Calculated properties

| formula | space group | system | method | remark | result | experiment |
|---|---|---|---|---|---|---|
| orthorhombic BaBiO2Cl | Cmcm, orthorhombic | - | HSE06+BSE | - | lowest direct exciton binding energy 0.863 eV; n(589 nm) with excitonic effects 2.141 | - |
| hexagonal SiO2 | P6322, hexagonal | +3.38% shear strain between [11-20] and [1-100] | G0W0+BSE | - | lowest direct exciton binding energy 1.482 eV; n(589 nm) with excitonic effects 1.491 | unstrained SiO2 (amorphous): refractive index 1.46 (glass); unstrained SiO2 (α-quartz, P3121): exciton binding energy 0.6 eV (single crystal, approximate, absorption edge minus first exciton peak) |
| orthorhombic MgVO3 | Cmcm, orthorhombic | -3% uniaxial strain along [001], other dimensions held | HSE06+BSE | - | lowest direct exciton binding energy 3.320 eV; lowest dipole-allowed exciton energy 2.908 eV | - |
| orthorhombic LaYO3 | - | +2.4% biaxial strain in the (001) plane | G0W0+BSE | doubtful | lowest direct exciton binding energy 0.708 eV; lowest dipole-allowed exciton energy 6.538 eV; n(589 nm) with excitonic effects 2.020 | - |
| cubic Cs3TeO4F | P-43m, cubic | +3% biaxial strain in the (111) plane | HSE06+BSE | - | lowest direct exciton binding energy 2.710 eV; lowest dipole-allowed exciton energy 3.393 eV | - |
| CuBC4N4 | P-43m | +2.4% biaxial strain in the (111) plane, other dimensions held | HSE06+BSE | - | lowest direct exciton binding energy 1.594 eV; lowest dipole-allowed exciton energy 3.354 eV; n(589 nm) with excitonic effects 1.932 | - |
| Ca2LaTaO6 | C2/m | +2.25% shear strain between [100] and [010] | HSE06+BSE | doubtful | lowest direct exciton binding energy 0.590 eV; n(589 nm) with excitonic effects 2.173 | - |
| rhombohedral LaScO3 | R-3, rhombohedral | on the lattice of LaYO3 | HSE06+BSE | doubtful | lowest direct exciton binding energy 0.721 eV; lowest dipole-allowed exciton energy 4.749 eV; n(589 nm) with excitonic effects 2.156 | LaScO3 (Pnma): refractive index 2.11 (film, ellipsometry at 400 nm) |